Calculated properties

We ran HSE06 on rhombohedral NaZr2PTe2 [R-3m] and found that its E_f is -1.32 eV/atom.
We ran OFR2 on NbCoGa2 [P4/mmm] (on the lattice of VCoGa2) and found that its total magnetic moment per atom is 0.09 μB per atom.
As measured, CO2 (Pa-3) has a volume of 14.82 Å³/atom (150 K, diffraction). We ran PET-MAD-S 1.6+D3(BJ) (machine-learned potential) on tetragonal CO2 (carbon dioxide) [P4_2/mnm] and found that its volume per atom is 14.2 A^3/atom.
When tetragonal Zr5Co [P4/mmm] is calculated with GGA-PBEsol, the N(E) within ~0.2 eV of E_F is 1.088 states/eV per atom.
We ran r2SCAN+rVV10 on cubic HfPdCuGa [F-43m] and found that its N(E) within ~0.2 eV of E_F is 0.331 states/eV per atom and its Fermi velocity averaged over the Fermi surface is 5.479 10⁵ m/s.
When hexagonal KSe (dipotassium diselenide) [P6_3/mmc] is calculated with r²SCAN, the volume per atom is 34.1 A^3/atom.
When tetragonal BaMgHfSe4 [P4/nbm] is calculated with r²SCAN, the wavenumber of the lowest-lying optical phonon at the Brillouin zone centre (negative if imaginary) is 35.14 cm⁻¹, the average ε_∞ is 4.495, the long-wavelength refractive index n_∞ averaged over polarisation directions is 2.120 and the signed birefringence (n_ε − n_ω) is -0.045.
We ran HSE06 on hexagonal iron germanide and found that its wavenumber of the lowest-lying optical phonon at the Brillouin zone centre (negative if imaginary) is 95.14 cm⁻¹.
We ran r²SCAN on trigonal CaPr2S3 [P-3m1] (at the lattice parameters of CaLu2S3) and found that its N(E) within ~0.2 eV of E_F is 1.217 states/eV per atom, its spin polarisation of the electronic states near the Fermi level is 82.48 % and its largest local magnetic moment (spin contribution) is 2.200 Bohr magnetons.
We ran r²SCAN on cubic MgZr3 [Pm-3m] and found that its N(E) within ~0.2 eV of E_F is 1.095 states/eV per atom, its direction-averaged Drude plasma frequency is 2.561 eV and its ρ_0λ averaged over transport directions is 20.66 10⁻¹⁶ Ω m².
We ran vdW-DF-C09 on hexagonal Zr3Si5 [P-62m] and found that its N(E) within ~0.2 eV of E_F is 0.545 states/eV per atom.
When tetragonal LiSr2AuO4 [P4/mmm] is calculated with SG4, the calculated smallest direct gap is 1.319 eV.